{"formula": "ScIn2GaO6", "sg": "No. 146", "xc": "r2SCAN+D3(BJ)", "cell volume per atom [Å3/atom]": 11.6}
{"formula": "KLaZrNbO6", "sg": "F-43m", "case": "at 2.5 GPa", "xc": "MACE-MPA-0 (machine-learned potential)", "cell volume per atom [Å3/atom]": 13.7}
{"formula": "ZrO2", "sg": "P42/nmc", "observed": "volume 11.13 Å³/atom (diffraction)", "xc": "MACE-MPA-0 (machine-learned potential)", "cell volume per atom [Å3/atom]": 11.8}
{"formula": "TaCr3Si4", "sg": "No. 146", "xc": "PBEsol", "cell volume per atom [Å3/atom]": 12.8}
{"formula": "YMg2", "sg": "No. 191", "observed": "YMg2 (P63/mmc): volume 25.47 Å³/atom (diffraction)", "xc": "BLYP", "cell volume per atom [Å3/atom]": 26.9}
{"formula": "disilicon dinitride oxide", "sg": "No. 36", "case": "+2% biaxial strain in the (100) plane", "observed": "unstrained Si2N2O (Cmc21): volume 11.76 Å³/atom (diffraction)", "xc": "r²SCAN", "cell volume per atom [Å3/atom]": 12.2}
{"formula": "PtWS4", "sg": "P2/m", "xc": "vdW-DF-cx", "cell volume per atom [Å3/atom]": 18.5}
{"formula": "GeSSe", "sg": "No. 156", "xc": "PBE+D3(BJ)", "cell volume per atom [Å3/atom]": 20.8}
{"formula": "Na4PtO4", "sg": "No. 87", "xc": "PBE", "cell volume per atom [Å3/atom]": 13.8}
{"formula": "B2 CoGa", "case": "+3% biaxial strain in the (110) plane", "observed": "unstrained CoGa (Pm-3m): volume 11.98 Å³/atom (diffraction)", "xc": "PBEsol", "cell volume per atom [Å3/atom]": 12.0}
{"formula": "rubidium hydroxide", "sg": "No. 63", "case": "-1% biaxial strain in the (001) plane", "xc": "revPBE", "remark": "doubtful: it relaxed to a cell whose proportions differ from the given one's by over 8%", "cell volume per atom [Å3/atom]": 20.7}
{"formula": "Au8O3S", "sg": "No. 111", "case": "-1.6% biaxial strain in the (001) plane", "xc": "PBEsol", "cell volume per atom [Å3/atom]": 18.6}
{"formula": "WNbCSi", "sg": "No. 160", "case": "+2.4% biaxial strain in the (0001) plane", "xc": "PBE", "cell volume per atom [Å3/atom]": 13.9}
{"formula": "HfSiC2", "sg": "No. 8", "case": "-1% biaxial strain in the (001) plane", "xc": "LDA", "cell volume per atom [Å3/atom]": 11.5}
{"formula": "In3AlGa2P6", "sg": "No. 157", "case": "+1% biaxial strain in the (0001) plane", "xc": "GFN1-xTB (tight binding)", "cell volume per atom [Å3/atom]": 24.3}
{"formula": "Hf3TiNb2N6", "sg": "C2/m", "xc": "r²SCAN", "cell volume per atom [Å3/atom]": 11.0}